## Rh2Ni2Mg3In (space group Fmmm)
PBEsol results
formation energy per atom: -0.34 eV/atom

## lead metatantalate (PbTa₂O₆) (space group P4/mmm)
PBEsol results
formation energy per atom: -2.59 eV/atom

## RhCu₂Ga (space group P4/mmm)
MACE-MPA-0 (machine-learned potential) results
formation energy per atom: -0.32 eV/atom

## HgP₂ (space group P3̄m1)
RPA@r2SCAN results
formation energy per atom: 0.03 eV/atom

## CoSnF₆ (space group R3̄)
HSE06 results
remark: doubtful: it includes the strain energy of another functional's geometry
formation energy per atom: -2.60 eV/atom

## Rb₂HfCl₄Br₂ (space group I4/m)
r2SCAN results
formation energy per atom: -2.20 eV/atom

## Ti6Nb2MoNi3 (space group Cmmm)
HSE06 results
formation energy per atom: -0.15 eV/atom

## strontium disilicide (SrSi₂) (space group P6₃/mmc)
HSE06 results
remark: doubtful: it includes the strain energy of another functional's geometry
formation energy per atom: -0.33 eV/atom
measured: SrSi2 (I41/amd): formation enthalpy -120.9 kJ/mol (298 K, Knudsen effusion mass spectrometry and weight loss)

## CaLa₂AlO (space group P4/mmm)
PBEsol results
formation energy per atom: -1.34 eV/atom

## HfTa₂W₃ (space group Cmm2)
PET-OMAD-S (machine-learned potential) results
formation energy per atom: 0.06 eV/atom

## HfZr2CN2 (space group I4mm)
r2SCAN results
formation energy per atom: -1.69 eV/atom

## NaHf2N3 (space group P-3m1)
PET-OMat-S (machine-learned potential) results
formation energy per atom: -1.53 eV/atom

## LiGe2H3O5 (space group P1)
r2SCAN results
formation energy per atom: -1.29 eV/atom

## ordered Sr₀.₅Ca₀.₅Au (space group Fm3̄m)
r2SCAN+SOC results
formation energy per atom: -0.77 eV/atom

## Hf₂ZrN₂ (space group R3̄m)
r2SCAN+rVV10 results
formation energy per atom: -1.74 eV/atom

## Cd₂ZnSeTe₂ (space group I4̄m2)
HSE06 results
formation energy per atom: -0.65 eV/atom

## Y4AgIn (space group P4/mmm)
PBEsol results
formation energy per atom: -0.28 eV/atom

## Ga₅Si (space group P6̄2m)
AM05 results
formation energy per atom: 0.10 eV/atom

## LiInSe2 (space group I41/amd)
SevenNet-l3i5 (machine-learned potential) results
formation energy per atom: -0.77 eV/atom

## YZr2 (space group R-3m)
MACE-MPA-0 (machine-learned potential) results
formation energy per atom: 0.09 eV/atom

## SrSe₂ (space group I4/mmm)
PBEsol results
formation energy per atom: -1.32 eV/atom

## Ba₂InBiO₆ (space group R3̄)
WC results
formation energy per atom: -2.01 eV/atom

## Hf₂TaIn (space group P4/mmm)
rSCAN results
formation energy per atom: -0.14 eV/atom

## RbSnP (space group R3m)
PBEsol results
formation energy per atom: -0.35 eV/atom